Relaxed structures from a DFT study of Gd on Si's site in Si3N4 (P31c)

They can include metastable forms and reference structures, such as a clean host or a free molecule. Learned potentials proposed many of the starting structures, and made any amorphous part.

A periodic cell (GdN48Si35, charge -3), relaxed in r2SCAN with forces of up to 0.13 eV/Å left:
84
Lattice="3.8763 -6.7139 5.6197 -7.7525 0 5.6197 -3.8763 -6.7139 -5.6197" pbc="T T T"
N -3.744 -6.751 -3.973
Si -5.088 -7.59 -3.208
N -2.563 -8.94 -2.638
N -2.523 -4.582 -2.593
N -6.324 -6.607 -2.487
Si -3.811 -8.276 -1.418
N -8.772 -6.366 -1.281
N -1.025 -6.353 -1.281
N -1.123 -2.621 -1.261
N -3.911 -6.441 -1.116
Si -5.527 -5.963 -1.073
Si -2.528 -5.498 -1.135
N -5.735 -4.263 -1.108
Gd -1.737 -10.296 -0.085
Si -6.137 -9.693 0.009
Si -0.254 -7.287 -0.029
Si -7.932 -7.249 -0.04
Si -5.21 -3.135 0.044
N -2.945 -8.514 0.092
Si -2.276 -2.808 0.055
N -6.328 -6.688 0.257
N -2.628 -4.493 0.255
Si -2.673 -7.771 1.544
N -8.704 -7.04 1.511
N -1.107 -7.02 1.481
N -5.002 -3.994 1.533
N -5.624 -9.026 1.551
Si -10.208 -7.879 1.629
Si -3.576 -4.966 1.636
N -1.683 -2.354 1.614
Si 0.327 -11.761 1.72
Si -5.535 -7.284 1.661
N -3.957 -6.623 1.716
N -1.067 -10.882 1.909
N -0.005 -4.584 2.39
N -3.854 -11.14 2.476
N -7.717 -4.463 2.46
Si 1.575 -3.901 2.592
Si -4.055 -12.834 2.797
Si -5.231 -10.152 2.812
Si -0.256 -6.27 2.775
Si -7.979 -6.145 2.809
Si -6.169 -3.793 2.763
Si -1.332 -3.57 2.828
Si -9.061 -3.416 2.791
Si -2.298 -10.477 2.921
N -6.488 -11.328 3.006
N -2.724 -8.784 2.988
N 1.302 -6.986 2.969
N -6.357 -6.696 3.047
N -2.665 -4.637 3.034
N -6.532 -2.118 2.998
N 2.439 -4.73 3.739
N -1.09 -6.439 4.306
Si 2.222 -6.294 4.284
N -5.542 -4.383 4.26
Si -6.479 -12.315 4.446
N -5.028 -9.366 4.351
Si -3.589 -8.396 4.441
N -1.062 -2.975 4.436
Si -7.402 -1.713 4.448
N -3.926 -6.709 4.48
Si -5.536 -6.115 4.452
Si -2.589 -5.614 4.457
N -7.716 -8.889 5.235
N -3.786 -2.215 5.208
N 0.04 -8.854 5.348
Si -5.145 -3.236 5.481
Si -6.252 -9.61 5.59
Si -0.14 -7.126 5.615
N 1.375 -6.441 5.715
N -6.637 -11.301 5.829
N -2.627 -8.724 5.838
N -6.362 -6.666 5.841
N -6.415 -2.104 5.778
N -2.703 -4.631 5.864
N -5.029 -4.066 6.947
N -5.506 -9.068 7.085
Si -5.544 -7.344 7.201
N -1.017 -6.958 7.153
Si -2.557 -7.761 7.263
N -3.928 -6.709 7.286
Si -3.637 -5.004 7.296
N -3.857 -6.782 10.05

A periodic cell (GdN96Si71, charge -3), relaxed in r2SCAN with forces of up to 0.16 eV/Å left:
168
Lattice="0 13.4278 0 11.6288 6.7139 0 -3.8763 6.7139 -11.2395" pbc="T T T"
Si 3.674 12.914 -11.228
Si 1.599 17.187 -11.215
Si 2.53 23.66 -11.218
Si 5.479 24.01 -11.22
N 5.327 13.441 -11.057
N 4.779 18.353 -11.132
N -2.772 8.895 -11.044
N 1.254 11.378 -11.008
N -2.444 13.569 -10.957
N 1.149 15.524 -10.994
N -2.592 18.008 -11.017
N 1.407 20.174 -10.974
N 5.128 22.347 -10.975
N 2.729 9.414 -9.695
N -1.681 11.133 -9.721
N 2.859 13.156 -9.699
N -1.159 16.071 -9.704
N 2.146 17.839 -9.677
Si 5.094 19.09 -9.68
N -1.021 19.842 -9.706
N 6.691 19.863 -9.723
N 6.09 24.593 -9.694
Si 1.323 12.346 -9.579
Si -1.644 12.873 -9.594
Si 6.142 12.909 -9.597
N 7.787 13.424 -9.612
Si 0.291 15.133 -9.56
Si -2.547 19.02 -9.603
Si 2.234 19.584 -9.577
Si 4.187 21.908 -9.578
N -0.012 13.438 -9.55
Si 8.059 15.133 -9.546
N 3.818 20.25 -9.491
N 6.617 15.934 -9.429
N 0.022 8.968 -8.759
N 3.871 15.685 -8.707
N 7.73 22.392 -8.748
Si -1.331 10.003 -8.451
Si -2.331 16.33 -8.461
Si -0.225 7.282 -8.427
Si 1.579 9.635 -8.426
Si 3.671 13.991 -8.399
Si 2.523 16.718 -8.412
Si 7.505 20.696 -8.444
Si 6.402 23.458 -8.409
Si 5.451 16.329 -8.324
N -2.555 8.809 -8.214
N 1.208 11.317 -8.203
N -2.481 13.445 -8.206
N 5.307 13.468 -8.214
N 1.239 15.555 -8.192
N -2.68 18.013 -8.218
N 5.058 18.044 -8.246
N 1.405 20.166 -8.183
N 5.118 22.312 -8.191
N -1.689 15.746 -6.959
N -1.018 7.029 -6.89
N 2.179 9.043 -6.898
N -1.161 10.822 -6.919
N 6.599 10.826 -6.868
N 2.837 13.717 -6.892
N 2.727 17.54 -6.884
N 6.711 20.462 -6.904
Si 2.251 7.308 -6.784
Si 0.308 11.742 -6.779
Si 8.058 11.762 -6.781
N -0.012 13.443 -6.769
N 7.75 13.457 -6.808
Si -1.645 14.017 -6.799
Si 1.331 14.548 -6.777
Si 9.073 14.551 -6.782
N 5.989 15.745 -6.78
Si 4.199 18.466 -6.807
N 3.88 20.167 -6.762
Si 5.187 21.299 -6.783
Si 6.081 13.99 -6.704
N 0.038 17.922 -5.999
N 3.854 11.2 -5.928
N 7.744 17.894 -5.926
Si -1.323 16.899 -5.728
Si -0.192 6.171 -5.633
Si 2.523 10.173 -5.621
Si 5.435 10.604 -5.578
Si 3.725 12.907 -5.59
Si 6.385 16.862 -5.564
Si 1.586 17.248 -5.619
Si 9.323 17.235 -5.645
Si 7.508 19.584 -5.637
N 1.436 6.712 -5.396
N 5.074 8.875 -5.405
N 1.228 11.315 -5.395
N 9.048 11.343 -5.445
N 5.311 13.363 -5.381
N 1.235 15.562 -5.397
N 8.96 15.564 -5.404
N 5.108 18.036 -5.406
N 9.156 20.114 -5.422
N -1.16 16.034 -4.267
N 10.009 17.789 -4.152
N -0.949 6.393 -4.085
N 2.718 9.328 -4.103
N 2.84 13.131 -4.078
N 2.159 17.836 -4.075
N 6.685 19.816 -4.119
Si 2.231 6.141 -3.965
N 3.852 6.707 -3.985
Si 4.183 8.402 -4
N 6.026 11.017 -4.014
Si 1.319 12.319 -3.977
Si 9.162 12.277 -3.969
N -0.028 13.423 -3.971
N 7.871 13.419 -3.982
Si 0.284 15.133 -3.991
Si 8.075 15.112 -3.964
N 6.615 16.069 -4.034
Si 5.164 19.022 -3.993
Si 9.982 19.506 -4.023
Si 6.488 12.541 -3.294
N 7.734 8.844 -3.245
N 3.872 15.683 -3.157
N 0.026 8.963 -3.14
Si 9.307 9.521 -3.006
Si 7.524 7.177 -2.831
Si -0.206 7.284 -2.799
Si 1.594 9.604 -2.824
Si 6.396 9.847 -2.793
Si 3.677 13.991 -2.826
Si 5.434 16.336 -2.803
Si 2.519 16.692 -2.813
Si 10.303 16.71 -2.828
N 1.438 6.762 -2.573
N 5.09 8.735 -2.597
N 9.084 11.201 -2.616
N 1.237 11.283 -2.602
N 1.239 15.537 -2.613
N 9.011 15.606 -2.597
N 5.073 18.028 -2.602
N 9.068 19.854 -2.622
N 5.293 13.532 -2.505
N 10.057 8.684 -1.779
Si 7.79 11.86 -1.438
N 2.761 4.045 -1.271
N 6.722 7.016 -1.274
Si 10.005 7.106 -1.324
N 2.222 9.052 -1.292
N 2.844 13.768 -1.27
N 10.606 13.834 -1.276
N 10.501 17.518 -1.278
Si 4.188 5.006 -1.167
N 6.643 10.47 -1.193
Si 0.364 11.686 -1.165
N 0.032 13.351 -1.175
Si 1.282 14.555 -1.173
N 5.976 15.855 -1.226
N 3.861 6.697 -1.144
Si 2.253 7.321 -1.145
Si 5.18 7.811 -1.149
N 7.707 13.672 -1.121
Si 6.091 14.144 -1.092
Si 9.07 14.641 -1.147
N 0.167 4.692 -0.456
N 3.919 11.201 -0.311
N 7.777 17.944 -0.294
Gd 10.101 10.077 -0.172
Si 1.554 3.87 -0.027
Si 2.575 10.162 -0.006
Si 3.668 12.894 -0.007
Si 11.426 12.97 -0.008

A periodic cell (GdN96Si71, charge -2, atomic moments summing to 0.6 μB), relaxed in r2SCAN with forces of up to 0.21 eV/Å left:
168
Lattice="0 13.4278 0 11.6288 6.7139 0 -3.8763 6.7139 -11.2395" pbc="T T T"
Si 7.561 19.634 -11.236
Si 5.471 24.012 -11.214
N 5.305 13.387 -11.101
Gd 6.378 16.611 -11.13
N -2.75 8.866 -11.02
N 1.259 11.323 -11.02
N -2.432 13.532 -10.977
N 1.228 15.563 -11.033
N -2.566 17.936 -11.049
N 4.928 18.22 -11.005
N 1.445 20.123 -11.028
N 5.084 22.309 -11.02
N 2.724 9.365 -9.708
N -1.643 11.126 -9.717
N 2.857 13.135 -9.716
N -1.121 16.038 -9.724
N 2.183 17.833 -9.698
N -0.96 19.777 -9.707
N 6.721 19.847 -9.708
N 6.086 24.621 -9.717
Si 1.335 12.315 -9.601
Si -1.616 12.872 -9.606
Si 6.186 13.103 -9.595
N 7.923 13.254 -9.641
N 0.022 13.434 -9.587
Si 0.35 15.13 -9.596
Si -2.451 18.885 -9.613
Si 5.162 19.038 -9.573
Si 2.266 19.573 -9.591
Si 4.196 21.879 -9.59
Si 8.156 14.931 -9.534
N 3.86 20.21 -9.537
N 6.502 15.151 -9.398
N 0.022 8.939 -8.763
N 7.749 22.387 -8.763
N 3.904 15.662 -8.726
Si -1.318 9.988 -8.452
Si -2.293 16.273 -8.458
Si 5.539 16.323 -8.464
Si 6.403 23.469 -8.472
Si -0.202 7.249 -8.431
Si 1.582 9.611 -8.439
Si 3.671 13.969 -8.412
Si 2.57 16.705 -8.421
Si 7.526 20.7 -8.447
N -2.566 8.812 -8.214
N 1.21 11.294 -8.218
N -2.455 13.448 -8.22
N 1.268 15.547 -8.21
N -2.598 17.952 -8.193
N 5.017 18.059 -8.164
N 1.432 20.16 -8.198
N 5.131 22.295 -8.21
N 5.233 13.306 -8.13
N -1.019 7.013 -6.899
N 2.182 9.039 -6.902
N -1.154 10.8 -6.915
N 6.614 10.806 -6.906
N 2.833 13.727 -6.888
N -1.672 15.718 -6.933
N 2.703 17.525 -6.877
N 6.726 20.457 -6.91
Si 2.25 7.306 -6.778
Si 0.317 11.725 -6.794
Si 8.075 11.729 -6.821
N -0.001 13.423 -6.786
N 7.746 13.432 -6.826
Si -1.631 13.993 -6.8
Si 6.098 14.018 -6.802
Si 9.076 14.538 -6.79
Si 1.317 14.553 -6.788
N 6.018 15.752 -6.842
Si 4.165 18.458 -6.76
Si 5.198 21.282 -6.799
N 3.872 20.172 -6.735
N 0.011 17.914 -5.968
N 3.883 11.193 -5.931
N 7.741 17.887 -5.925
Si -1.344 16.884 -5.699
Si -0.215 6.162 -5.62
Si 2.533 10.163 -5.632
Si 5.462 10.544 -5.638
Si 3.659 12.881 -5.622
Si 6.372 16.861 -5.605
Si 1.564 17.24 -5.619
Si 9.32 17.226 -5.647
Si 7.512 19.578 -5.642
N 1.419 6.703 -5.393
N 5.095 8.859 -5.408
N 1.249 11.317 -5.41
N 9.009 11.327 -5.434
N 5.297 13.414 -5.389
N 8.958 15.545 -5.412
N 1.204 15.555 -5.398
N 5.095 18.019 -5.379
N 9.164 20.096 -5.43
N -1.173 16.058 -4.203
N -1.022 6.393 -4.084
N 2.723 9.323 -4.115
N 6.066 11.112 -4.099
N 2.839 13.12 -4.086
N 6.599 16.049 -4.069
N 2.167 17.822 -4.08
N 9.997 17.775 -4.145
N 6.684 19.835 -4.127
Si 2.236 6.13 -3.969
N 3.862 6.711 -3.962
Si 4.194 8.408 -3.994
Si 1.306 12.304 -3.98
Si 9.072 12.286 -3.986
Si 6.119 12.847 -3.98
N -0.031 13.417 -3.977
N 7.756 13.417 -3.998
Si 0.273 15.129 -3.984
Si 8.068 15.123 -3.981
Si 5.175 19.018 -3.981
Si 9.98 19.498 -4.027
N 7.713 8.901 -3.221
N 0.018 8.933 -3.136
N 3.878 15.663 -3.145
Si 9.291 9.546 -2.94
Si 7.514 7.211 -2.843
Si -0.221 7.253 -2.799
Si 1.589 9.585 -2.837
Si 6.402 9.964 -2.84
Si 3.645 13.981 -2.811
Si 5.446 16.322 -2.81
Si 2.522 16.683 -2.814
Si 10.297 16.686 -2.827
N 9.069 19.908 -2.652
N 1.423 6.724 -2.58
N 5.109 8.821 -2.602
N 8.945 11.249 -2.617
N 1.224 11.267 -2.611
N 5.288 13.451 -2.593
N 1.242 15.52 -2.607
N 9.008 15.549 -2.61
N 5.095 18.009 -2.595
N 9.99 8.736 -1.676
N 2.775 4.038 -1.276
N 6.72 7.013 -1.296
Si 9.982 7.117 -1.323
N 2.244 9.013 -1.326
N 6.594 10.796 -1.318
N 2.846 13.747 -1.263
N 10.602 13.774 -1.27
N 6.037 15.759 -1.27
N 10.489 17.497 -1.289
Si 4.207 5.001 -1.168
N 3.884 6.7 -1.162
Si 2.259 7.29 -1.164
Si 5.196 7.83 -1.179
Si 0.35 11.665 -1.161
Si 8.04 11.772 -1.196
N 0.018 13.345 -1.187
N 7.736 13.486 -1.243
Si 6.119 14.03 -1.179
Si 1.278 14.533 -1.17
Si 9.068 14.58 -1.166
N 0.178 4.633 -0.417
N 3.918 11.183 -0.345
N 7.756 17.905 -0.327
Si 1.594 3.852 -0.012
Si 7.543 6.162 -0.01
Si 2.596 10.11 -0.039
Si 5.488 10.538 -0.008
Si 3.688 12.867 -0.016
Si 6.413 16.881 -0.003

A periodic cell (GdN96Si71, charge -5), relaxed in r2SCAN with forces of up to 0.20 eV/Å left:
168
Lattice="0 13.4278 0 11.6288 6.7139 0 -3.8763 6.7139 -11.2395" pbc="T T T"
Si 3.665 12.914 -11.233
Si -0.232 19.661 -11.226
Si 7.519 19.673 -11.23
Si 2.512 23.676 -11.21
Si 5.48 24.003 -11.205
N 5.32 13.436 -11.066
N 4.789 18.422 -11.071
N -2.776 8.888 -11.045
N 1.244 11.399 -10.997
N -2.459 13.556 -10.959
N 1.127 15.606 -11.004
N -2.567 18.009 -11.016
N 5.149 22.347 -10.948
N 1.256 20.422 -10.847
N 2.727 9.439 -9.684
N -1.696 11.139 -9.71
N 2.855 13.167 -9.697
N -1.155 16.099 -9.703
N -1.059 19.851 -9.686
N 6.69 19.879 -9.69
N 6.086 24.6 -9.68
Si 1.313 12.367 -9.571
Si -1.647 12.884 -9.591
Si 6.13 12.916 -9.603
N 7.767 13.437 -9.611
Si 0.306 15.174 -9.582
Si 8.022 15.156 -9.562
N 2.087 17.833 -9.576
Si -2.566 19.026 -9.604
Si 5.095 19.117 -9.616
Si 2.213 19.573 -9.643
Si 4.176 21.914 -9.57
N -0.018 13.463 -9.542
N 6.577 15.97 -9.495
N 3.799 20.265 -9.455
N 0.005 8.976 -8.731
N 3.856 15.697 -8.672
N 7.72 22.401 -8.737
Si -2.337 16.343 -8.478
Si -0.215 7.276 -8.43
Si 1.568 9.635 -8.42
Si -1.353 10 -8.442
Si 3.661 14.002 -8.394
Si 2.492 16.721 -8.37
Si 7.507 20.708 -8.427
Si 6.392 23.466 -8.386
Si 5.446 16.345 -8.342
N -2.599 8.825 -8.207
N 1.194 11.322 -8.2
N -2.483 13.448 -8.198
N 5.298 13.479 -8.224
N 1.23 15.535 -8.173
N -2.709 18.018 -8.222
N 5.071 18.056 -8.204
N 1.404 20.16 -8.18
N 5.11 22.317 -8.174
N -1.694 15.747 -6.985
N -1.026 7.033 -6.891
N 2.185 9.042 -6.894
N -1.171 10.807 -6.902
N 2.82 13.683 -6.898
N 6.713 20.464 -6.887
Si 2.245 7.296 -6.791
N 6.597 10.826 -6.838
Si 0.301 11.731 -6.768
Si 8.058 11.763 -6.769
N -0.021 13.432 -6.752
N 7.737 13.449 -6.792
Si -1.648 14.022 -6.79
Si 1.326 14.531 -6.774
Si 9.058 14.542 -6.784
N 6.014 15.749 -6.806
N 2.733 17.527 -6.839
Si 4.192 18.459 -6.781
Si 5.185 21.305 -6.765
Si 6.073 13.997 -6.715
N 3.882 20.165 -6.738
N 0.045 17.915 -5.983
N 3.877 11.191 -5.872
N 7.743 17.874 -5.918
Si -1.319 16.891 -5.747
Si -0.206 6.171 -5.625
Si 2.539 10.158 -5.608
Si 3.722 12.905 -5.587
Si 6.383 16.842 -5.56
Si 1.588 17.235 -5.593
Si 9.314 17.201 -5.629
Si 7.508 19.564 -5.631
Si 5.469 10.614 -5.506
N 9.069 11.35 -5.465
N 1.428 6.715 -5.39
N 5.084 8.879 -5.387
N 1.239 11.3 -5.394
N 5.283 13.399 -5.409
N 1.273 15.541 -5.389
N 8.936 15.529 -5.384
N 5.101 18.01 -5.389
N 9.159 20.087 -5.422
N -1.145 15.928 -4.361
N 10.02 17.76 -4.153
N -0.962 6.408 -4.084
N 2.718 9.309 -4.093
N 2.837 13.126 -4.073
N 2.143 17.84 -4.052
N 6.68 19.761 -4.117
Si 2.219 6.147 -3.956
N 3.845 6.699 -3.983
Si 4.194 8.393 -3.985
Si 1.328 12.297 -3.97
N -0.018 13.388 -3.965
Si 0.295 15.098 -4.004
N 6.604 16.045 -4.025
Si 5.148 19.006 -3.985
Si 9.988 19.478 -4.023
N 6.1 11.003 -3.935
Si 9.178 12.205 -3.915
N 7.867 13.354 -3.867
Si 8.057 15.058 -3.93
N 7.781 8.733 -3.383
N 3.852 15.684 -3.152
N 0.025 8.953 -3.117
Si 9.335 9.451 -3.095
Si 6.533 12.478 -3.087
Si 7.53 7.121 -2.84
Si -0.221 7.272 -2.786
Si 1.599 9.586 -2.809
Si 6.524 9.75 -2.772
Si 3.672 13.987 -2.817
Si 5.413 16.335 -2.796
Si 2.504 16.693 -2.795
Si 10.299 16.695 -2.814
N 9.2 11.074 -2.7
N 1.434 6.767 -2.556
N 5.127 8.715 -2.619
N 1.243 11.265 -2.598
N 1.222 15.538 -2.616
N 9.002 15.602 -2.584
N 5.044 18.026 -2.595
N 9.062 19.772 -2.617
N 5.285 13.55 -2.473
N 10.094 8.609 -1.866
N 2.738 4.063 -1.258
N 6.716 6.984 -1.286
Si 10.004 7.065 -1.343
N 2.241 9.063 -1.28
N 2.812 13.778 -1.278
N 10.585 13.828 -1.264
N 10.508 17.504 -1.263
Si 4.175 5.028 -1.157
Si 0.379 11.667 -1.155
N 0.031 13.326 -1.167
Si 1.258 14.555 -1.178
N 5.924 15.895 -1.215
N 3.871 6.723 -1.132
Si 2.261 7.333 -1.13
Si 5.206 7.871 -1.124
N 6.876 10.053 -1.144
Si 9.04 14.634 -1.127
Si 7.357 11.896 -0.999
N 7.631 13.77 -1.039
Si 6.017 14.183 -1.012
N 0.121 4.673 -0.416
Gd 9.97 10.094 -0.294
N 3.962 11.268 -0.334
N 7.777 17.94 -0.278
Si 1.523 3.868 -0.014
Si 2.654 10.194 -0.012
Si 5.643 10.66 -0.041

A periodic cell (GdN48Si35, charge -3), relaxed in r2SCAN with forces of up to 0.14 eV/Å left:
84
Lattice="3.8763 -6.7139 5.6197 -7.7525 0 5.6197 -3.8763 -6.7139 -5.6197" pbc="T T T"
Si -5.446 -6.988 -3.961
N -3.68 -6.935 -4.019
Si -3.504 -5.249 -3.913
N -2.601 -8.953 -2.562
N -2.597 -4.599 -2.609
N -6.445 -6.846 -2.488
N -5.025 -9.339 -1.317
N -3.921 -6.635 -1.274
N -1.042 -6.364 -1.274
N -5.63 -4.337 -1.26
N -1.158 -2.641 -1.279
Si -3.593 -8.353 -1.214
N -8.815 -6.372 -1.243
Si -5.553 -6.061 -1.214
Si -2.58 -5.555 -1.16
Si -6.137 -9.586 -0.011
Si -7.932 -7.251 -0.028
Si -0.233 -7.222 0.013
Si -5.277 -3.242 -0.017
Si -2.316 -2.822 0.035
Gd -1.408 -10.228 0.119
N -2.853 -8.607 0.22
N -6.316 -6.69 0.226
N -2.681 -4.535 0.218
N -5.591 -9.007 1.546
N -8.698 -7.098 1.541
N -1.099 -6.983 1.513
N -5.044 -4.045 1.515
N -1.686 -2.234 1.528
Si -10.182 -8.002 1.645
Si -5.503 -7.263 1.649
Si -3.58 -4.973 1.639
Si -2.619 -7.841 1.676
N -3.918 -6.63 1.695
N -1.296 -11.856 1.806
N -0.044 -4.512 2.419
N -3.826 -11.164 2.479
N -7.746 -4.49 2.476
Si -2.123 -10.425 2.685
Si 1.555 -3.926 2.698
Si -4.097 -12.836 2.833
Si -5.158 -10.146 2.816
Si -7.968 -6.181 2.823
Si -0.263 -6.206 2.788
Si -6.183 -3.816 2.769
Si -9.093 -3.442 2.793
Si -1.364 -3.404 2.752
N -6.483 -11.312 3.019
N 1.287 -6.962 2.986
N -2.652 -4.561 3.029
N -6.546 -2.142 3.024
N -2.85 -8.726 3.105
N -6.333 -6.691 3.054
N 2.254 -4.735 3.948
N -1.053 -6.385 4.344
Si 2.208 -6.335 4.311
N -5.537 -4.384 4.273
Si -6.496 -12.309 4.448
N -5.033 -9.386 4.384
Si -2.578 -5.563 4.447
Si -3.635 -8.375 4.51
N -3.914 -6.655 4.544
Si -5.524 -6.099 4.469
Si -7.419 -1.754 4.472
N -7.605 -8.79 5.231
N -3.826 -2.219 5.247
N -0.039 -8.941 5.313
Si -5.146 -3.282 5.532
Si -6.202 -9.598 5.617
Si -0.246 -7.258 5.623
N -6.668 -11.286 5.847
N 1.403 -6.8 5.752
N -2.65 -4.555 5.839
N -6.442 -2.2 5.801
N -2.662 -8.783 5.872
N -6.351 -6.593 5.884
N -5.012 -4.077 7.047
N -5.492 -9.051 7.112
Si -5.539 -7.315 7.225
N -1.054 -6.979 7.16
Si -2.575 -7.803 7.284
N -3.91 -6.695 7.304
Si -3.565 -4.992 7.269
N -3.875 -6.799 10.066

A periodic cell (GdN48Si35, charge -3), relaxed in r2SCAN with forces of up to 0.28 eV/Å left:
84
Lattice="3.8763 -6.7139 5.6197 -7.7525 0 5.6197 -3.8763 -6.7139 -5.6197" pbc="T T T"
N -3.822 -6.779 -3.945
N -2.532 -9.015 -2.621
N -6.35 -6.68 -2.565
N -2.574 -4.601 -2.589
N -5.006 -9.456 -1.254
N -8.822 -6.401 -1.275
N -0.997 -6.359 -1.271
N -1.118 -2.665 -1.263
N -3.963 -6.554 -1.183
Si -2.549 -5.586 -1.161
N -5.662 -4.297 -1.199
Si -5.59 -6.005 -1.129
Si -4.171 -8.142 -0.479
Gd -1.423 -10.062 -0.257
Si -6.165 -9.597 0.043
Si -7.995 -7.201 0.027
Si -0.15 -7.189 -0.008
Si -5.21 -3.221 0.029
Si -2.266 -2.893 0.026
N -2.639 -4.564 0.234
N -2.817 -8.604 0.349
N -6.491 -6.449 0.277
Si -5.434 -7.371 1.402
N -1.001 -7.02 1.522
N -4.981 -4.029 1.536
N -8.797 -7.019 1.554
N -1.65 -2.311 1.556
Si 0.3 -11.772 1.711
N -5.783 -9.101 1.687
Si -10.27 -7.95 1.729
Si -2.549 -7.742 1.721
Si -3.533 -4.97 1.676
Si -1.591 -0.566 1.678
N -1.151 -10.959 1.766
N -3.861 -6.616 1.788
N 0.007 -4.574 2.365
N -3.881 -11.163 2.51
N -7.714 -4.492 2.487
Si 1.587 -3.91 2.593
Si -4.106 -12.847 2.831
Si -7.91 -6.2 2.802
Si -0.188 -6.234 2.801
Si -6.151 -3.843 2.777
Si -9.058 -3.467 2.806
Si -1.24 -3.464 2.817
Si -2.304 -10.492 2.858
Si -5.268 -10.186 2.867
N -6.513 -11.38 3.039
N 1.325 -7.041 3.02
N -6.269 -6.707 2.979
N -2.579 -4.576 3.041
N -6.515 -2.159 3.024
N -2.618 -8.795 3.085
N 2.303 -4.802 3.815
Si 2.248 -6.356 4.316
N -5.489 -4.39 4.272
N -4.936 -9.419 4.393
N -0.993 -6.394 4.353
Si -5.473 -6.135 4.4
Si -6.497 -12.347 4.463
Si -3.535 -8.411 4.482
N -3.842 -6.713 4.499
Si -2.531 -5.573 4.455
Si -7.385 -1.772 4.471
N -7.498 -8.748 5.178
N 0.038 -8.934 5.332
N -3.824 -2.167 5.266
Si -5.145 -3.247 5.529
Si -6.141 -9.606 5.616
Si -0.192 -7.248 5.636
N -6.663 -11.284 5.821
N 1.461 -6.737 5.832
N -2.638 -4.591 5.847
N -6.445 -2.145 5.822
N -2.593 -8.775 5.872
N -6.272 -6.588 5.876
N -4.986 -4.128 6.972
N -5.466 -9.076 7.121
Si -5.501 -7.338 7.226
N -1.012 -6.999 7.165
Si -2.544 -7.818 7.295
N -3.878 -6.73 7.307
Si -3.57 -5.025 7.253
N -3.86 -6.83 10.095

A periodic cell (GdN48Si35, charge -2, net moment 1 μB), relaxed in HSE06 with forces of up to 0.12 eV/Å left:
84
Lattice="3.8763 -6.7139 5.6197 -7.7525 0 5.6197 -3.8763 -6.7139 -5.6197" pbc="T T T"
N -3.712 -6.887 -3.998
Si -5.455 -7.014 -3.944
Si -3.48 -5.207 -3.885
N -2.618 -8.932 -2.554
N -2.573 -4.58 -2.581
N -6.423 -6.807 -2.484
N -5.022 -9.325 -1.297
N -1.036 -6.364 -1.257
N -1.149 -2.623 -1.259
Si -3.591 -8.344 -1.195
N -3.908 -6.623 -1.245
N -8.815 -6.375 -1.228
Si -5.542 -6.071 -1.174
N -5.639 -4.339 -1.213
Si -2.562 -5.543 -1.135
Si -6.14 -9.577 0.001
Si -7.945 -7.249 0
Si -0.212 -7.212 0.023
Si -5.247 -3.23 0.016
Gd -1.398 -10.236 0.112
Si -2.3 -2.816 0.051
N -2.839 -8.612 0.242
N -6.32 -6.696 0.244
N -2.675 -4.522 0.241
N -1.084 -6.986 1.527
N -5.032 -4.039 1.538
N -1.676 -2.217 1.546
N -5.578 -9.003 1.557
N -8.718 -7.07 1.559
Si -10.204 -7.972 1.659
Si -2.623 -7.795 1.67
Si -5.509 -7.261 1.668
N -3.917 -6.625 1.717
Si -3.571 -4.958 1.665
N -1.262 -11.705 1.864
N -0.041 -4.501 2.432
N -3.859 -11.182 2.505
N -7.734 -4.483 2.499
Si 1.551 -3.906 2.701
Si -2.236 -10.519 2.781
Si -5.19 -10.146 2.824
Si -7.968 -6.167 2.84
Si -0.257 -6.189 2.804
Si -6.174 -3.814 2.792
Si -9.065 -3.425 2.815
Si -1.351 -3.391 2.771
Si -4.11 -12.86 2.855
N -6.491 -11.307 3.038
N 1.296 -6.942 3
N -2.633 -4.554 3.044
N -6.548 -2.139 3.033
N -2.74 -8.782 3.076
N -6.333 -6.686 3.068
N 2.254 -4.711 3.963
Si 2.214 -6.322 4.324
N -5.522 -4.383 4.292
N -5.002 -9.367 4.372
N -1.043 -6.382 4.358
Si -6.493 -12.302 4.467
Si -3.579 -8.385 4.489
N -3.886 -6.675 4.519
Si -5.505 -6.103 4.476
Si -2.564 -5.556 4.461
Si -7.412 -1.74 4.483
N -0.015 -8.926 5.326
N -7.588 -8.79 5.264
N -3.827 -2.208 5.271
Si -6.168 -9.583 5.625
Si -0.237 -7.246 5.641
Si -5.146 -3.272 5.55
N 1.411 -6.75 5.789
N -6.438 -2.176 5.818
N -6.657 -11.271 5.861
N -2.634 -8.775 5.872
N -6.332 -6.593 5.893
N -2.654 -4.548 5.853
N -5.476 -9.042 7.128
N -5.014 -4.069 7.062
Si -5.526 -7.307 7.239
N -1.048 -6.983 7.176
Si -2.573 -7.802 7.292
N -3.9 -6.688 7.309
Si -3.568 -4.986 7.28
N -3.873 -6.783 10.082
